Computed values

lead hafnate [R3c, no. 161] by GGA-PBEsol -> net magnetic moment μ 0.00 μ_B/atom
NaW3Se9 [P1] by r2SCAN+rVV10 -> maximum-to-median ratio of the three principal plasma frequencies 6.2
LiIn3Bi [R3m, no. 160] by r2SCAN+rVV10, from the optical spectrum -> intraband plasma energy ħω_p 3.55 eV
tetragonal CsAuI3 perovskite [I4/mmm, no. 139] by r2SCAN+rVV10 (remark: or more) -> electron effective mass in the heaviest direction 50 m_e
TmB2C2 [P4/mbm, no. 127] by GGA-PBEsol -> average linear CTE at 300 K from full quasi-harmonic PBEsol calculations 6.5 ×10⁻⁶ K⁻¹, absolute value of the mean linear thermal expansion coefficient at 300 K (PBEsol) 6.4 ×10⁻⁶ K⁻¹
Rb2NaRhF6 [Fm-3m, no. 225] by HSE -> computed electronic band gap 4.52 eV
NbO2(OCN) [P2_1, no. 4] by rev-vdW-DF2 -> net magnetic moment μ 0.00 μ_B/atom
Ba2TiSi2O8 [P4bm] by r²SCAN -> volume 14.7 Å³/atom; vs measured: volume 14.55 Å³/atom (diffraction)
rock-salt zinc oxide [Fm-3m, no. 225] by r2SCAN+U -> net magnetic moment μ 0.00 μ_B/atom; vs measured: ZnO (P63mc): saturation moment per atom 0.0045 μB (298 K, defect-induced, 480 nm sputtered oxygen-tuned film; thicker films diamagnetic, SQUID magnetometry)
SnSb2Se5 [C2/m, no. 12] by HSE06+D3 -> E_f -0.33 eV atom⁻¹
WO3 [Cmcm] by HSE -> computed electronic band gap 2.76 eV; vs measured: WO3 (γ, monoclinic I): band gap 2.6 eV (298 K)
Bi4SnTe7 [P-3m1, no. 164] by HSE -> computed Eg (direct) 0.81 eV